Simulation summary

Compound & Symmetry & Case & Theory & Result & lab value \\
\hline
Ag2CdSiSe2Te2 & Pm & - & sX-LDA & theoretical bandgap 0.80 eV & - \\
tetragonal Ru3CoNi2Pt2 & #107 & - & SevenNet-0 (machine-learned potential) & softest optical mode frequency at q = 0 (negative if unstable) -86.45 cm-1 & - \\
trigonal Pt2VS2Se4 & #164 & ferromagnetic (10-10) planes stacked antiferromagnetically & TM & density of states N(E) averaged over approximately EF ± 0.4 eV 0.413 states/eV per atom; highest spin magnetic moment among all atomic sites 1.348 μ_B & - \\
orthorhombic NiZr2Si3 & #69 & - & vdW-DF2 & V/N 16.9 Å³/atom & - \\
orthorhombic PtCoW2 & #47 & at the lattice parameters of W2IrPt & DFT-r2SCAN & density of states N(E) averaged over approximately EF ± 0.2 eV 0.643 states/eV per atom; average Fermi velocity 4.369 10⁵ m/s; spin polarization around the Fermi energy -1.91 %; Voigt–Reuss–Hill shear modulus 91.58 GPa; Young's modulus (Voigt–Reuss–Hill average) 240.7 GPa; highest spin magnetic moment among all atomic sites 1.442 μ_B & - \\
Fe5B2 & Cmmm & - & DFT-PBEsol & B0 238 GPa & - \\
monoclinic C14H8S2 & #14 & at p = 2 GPa & HSE06+D3 & V/N 9.9 Å³/atom & - \\
orthorhombic C2H3P & #36 & - & PBEsol+D3(BJ) & V/N 11.4 Å³/atom & - \\
Rh & - & +2% uniaxial deformation along [110], cell otherwise fixed & CHGNet 0.3.0 (machine-learned potential) & strain energy Es 4.901 meV atom⁻¹; uniaxial stress (+ tensile, − compressive) 5.167 GPa & - \\
hexagonal CuCsSe & #194 & - & PET-OMAD-S (machine-learned potential) & B0 40 GPa & - \\
α-B6O & - & - & DFT-r2SCAN & lattice parameter a 5.372 Å; lattice parameter c 12.28 Å; density 2.625 g cm⁻³; average distance from each atom to its closest neighbor 1.576 Å & a = 5.374, c = 12.331 Å (diffraction), density = 2.601 g/cm³ \\
NaVBr6 & F-43m & - & DFT-r2SCAN & median of the energy distribution of optical transitions 1.184 eV & - \\
LiHg2GaTe4 & I-4 & - & r2SCANh & theoretical direct band gap 1.342 eV & - \\
trigonal VW3S6Se2 & #156 & - & rVV10 & net magnetization 0.07 μ_B/atom & - \\
Ga5InN6 & P2/m & - & DFT-r2SCAN & effective mass of electrons 0.22 m₀ & - \\
cubic Ru3HfC & #221 & biaxially strained by +0.8% in the (110) plane & SevenNet-l3i5 (machine-learned potential) & V/N 13.7 Å³/atom & - \\
triclinic C18H4Cl4As4S4 & #2 & at p = 0.5 GPa & HSE06+D3(BJ) & theoretical direct band gap 1.608 eV & - \\
trigonal Li2TeCl6 & #162 & uniaxial [1-100] strain of +3% & HSE06+D3 & V/N 24.4 Å³/atom & - \\
orthorhombic Sn2Pd5Ag5 & #47 & Pmmm site ordering, fraction of unlike pairs = 67% & DFT-r2SCAN & formation energy from the elements -0.21 eV atom⁻¹ & - \\
tetragonal CoPtSr2Si2 & #115 & biaxially strained by +1.6% in the (001) plane & SCAN & density of states N(E) averaged over approximately EF ± 0.2 eV 0.548 states/eV per atom & - \\
monoclinic VNbLu2O8 & #5 & at p = 4.5 GPa & DFT-PBEsol & lattice parameter a 6.929 Å; b 10.71 Å; lattice parameter c 4.938 Å; density 7.680 g cm⁻³; average distance from each atom to its closest neighbor 1.869 Å; shortest Lu–X distance (X in the first shell) 2.206 Å & - \\
rhombohedral Al3GaP3As & #160 & - & DFT-HSE06 & shear sound speed (polycrystalline) 4.009 km s⁻¹; θD from the mean sound velocity 480.0 K & - \\
tetragonal RuPt9Mg2 & #123 & - & DFT-HSE06 & theoretical bandgap 0.00 eV & - \\
CaMgLa2O5 & Immm & - & DD-r2SCANH & theoretical direct band gap 5.135 eV & - \\